formula & symmetry & case & theory & remark & result & measured \\
\hline
C$_{10}$H$_8$Br$_2$F$_2$N$_2$Pd & No. 2 & - & HSEsol & - & computed E$_{gap}$ 3.8 eV & - \\
Sc$_6$Mn$_3$AlGa$_2$C$_3$ & No. 12 & [100] axis strained uniaxially by -1.6% & DFT-r2SCAN & - & mean atomic volume 15 A^3/atom & - \\
ZrCo6Ge4Si2 & P-6m2 & +1% biaxial strain in the (0001) plane & SCAN & - & computed E$_{gap}$ 0.0 eV & - \\
Zr$_2$VFe$_3$ & No. 166 & parallel spins & DFT-PBEsol & - & mean atomic volume 14 A^3/atom & - \\
Ta$_3$Ir$_4$Co & No. 123 & - & DFT-PBEsol & - & total magnetic moment per atom 0.3 Bohr magnetons per atom & - \\
Fe$_7$Ge & No. 139 & - & DFT-r2SCAN & - & total magnetic moment per atom 2.2 Bohr magnetons per atom & - \\
In3CuO & P4/mbm & - & sX-LDA & - & computed E$_{gap}$ 0.0 eV & - \\
MgHgSn$_2$P$_4$ & No. 82 & - & DFT-PBEsol & without LO-TO splitting & highest phonon wavenumber at q = 0 (without LO–TO splitting) 363 cm-1 & - \\
Co$_3$Al & No. 123 & - & HSE03 & - & computed E$_{gap}$ 0.0 eV & - \\
CaSn$_2$Te$_3$ & No. 164 & +2% biaxial strain parallel to (0001), zero out-of-plane strain & DFT-HSE06 & - & average nearest-neighbor distance 3.234 Å; minimum first-shell coordination distance d$_{min}$ of Sn 3.224 Å; longest Sn–X distance (X = first-shell neighbor) 3.248 Å & - \\
Ba4Fe & Pm-3m & - & DFT (LDA) & - & N(E) within ~0.2 eV of E$_F$ 1.505 states/eV per atom; spin polarization near E$_F$ -42.35 %; maximum local spin moment 2.435 Bohr magnetons & - \\
Ni$_5$CuIn$_4$ & No. 123 & - & MACE-MPA-0 (machine-learned potential) & - & shear modulus (VRH average) 38.57 GPa; Young's modulus E in the Hill approximation 104.9 GPa; elastic constant C$_{11}$ 144.2 GPa; elastic constant C$_{12}$ 118.3 GPa; elastic constant C$_{13}$ 111.2 GPa; elastic constant C$_{33}$ 155.3 GPa & - \\
Hf$_2$VWC$_4$ & No. 12 & using the Hf$_2$NbWC$_4$ cell parameters & DFT-r2SCAN & - & average nearest-neighbor distance 2.226 Å; mean V-site bond distance (CN = 6) 2.206 Å & - \\
HfZrW$_2$C$_4$ & No. 10 & - & AM05 & - & N(E) within ~0.2 eV of E$_F$ 0.280 states/eV per atom & - \\
Ba$_2$LaTaO$_6$ & No. 148 & uniaxial ε_[1$\bar{1}$00] = +1.5%, ε$_⊥$ = 0 & GW (G₀W₀@PBE) & - & computed direct gap E$_g$,dir 5.062 eV & - \\
C$_{20}$H$_{20}$AsF$_6$O$_4$S$_{12}$ & No. 2 & at a pressure of 1 GPa & HSE06+D3(BJ) & - & mean atomic volume 11 A^3/atom & C20H20AsF6O4S12 (P-1) at ambient pressure: volume = 12.47 Å³/atom (293 K, diffraction) \\
Cs$_2$CrBr$_6$ & No. 225 & - & DFT-HSE06 & - & total magnetic moment per atom 0.2 Bohr magnetons per atom & - \\
InSbP$_2$O$_8$ & No. 12 & - & SevenNet-0 (machine-learned potential) & - & wavenumber of the lowest-lying optical phonon at the Brillouin zone centre (negative if imaginary) -34.29 cm-1 & - \\
C$_2$H$_6$Zn & No. 14 & - & rVV10 & - & ρ$_{calc}$ 1.838 g/cm^3; average nearest-neighbor distance 1.194 Å; cell length a 7.016 Å; unit cell dimension b 7.417 Å; length of lattice vector c 7.642 Å; conventional-cell β 119.8 ° & - \\
LaCu$_2$Ga & No. 194 & - & LAK & - & N(E) within ~0.2 eV of E$_F$ 0.760 states/eV per atom & - \\
C$_2$ZnN$_2$Se$_2$ & No. 14 & - & rVV10 & doubtful & hole eff. mass (directional harmonic avg.) 1.758 m₀ & - \\
NbAl6 & C2/m & - & DFT-PBEsol & - & mean atomic volume 16 A^3/atom & - \\
Sn$_2$SeTe & No. 31 & [100] axis strained uniaxially by +0.8% & r2SCAN+rVV10 & - & conduction-band effective mass 0.22 m₀ & - \\
Y$_4$Si$_5$Ge$_3$ & No. 5 & - & DFT-PBEsol & - & ΔE$_f$ -0.6 eV per atom & - \\
H3PO4 & Cm & at 1 GPa & DD-RSH-CAM & - & computed E$_{gap}$ 11.0 eV & - \\
fcc platinum & - & - & MACE-MPA-0 (machine-learned potential) & - & bulk modulus B$_0$ 250 GPa & bulk modulus = 277 GPa (fcc) \\
Ti4CoHg & P4/mmm & - & WC & - & ΔE$_f$ -0.2 eV per atom & - \\
Ca$_2$LaSbO$_6$ & No. 14 & - & DFT-r2SCAN & - & ΔE$_f$ -2.9 eV per atom & - \\
Cs$_2$CaMn$_2$Te$_4$ & No. 12 & +1.6% (010) biaxial strain & DFT-HSE06 & - & computed E$_{gap}$ 2.8 eV & - \\
Bi$_3$Sb$_2$Se$_2$ & No. 12 & - & PET-OMAD-S (machine-learned potential) & without LO-TO splitting & highest phonon wavenumber at q = 0 (without LO–TO splitting) 156 cm-1 & - \\
rocksalt lutetium bismuthide & No. 225 & uniaxial ε_[001] = -1.5%, ε$_⊥$ = 0 & DFT-PBEsol & without LO-TO splitting & highest phonon wavenumber at q = 0 (without LO–TO splitting) 133 cm-1 & - \\
YAu$_2$GaAl & No. 129 & - & DFT-PBEsol & - & ΔE$_f$ -0.7 eV per atom & - \\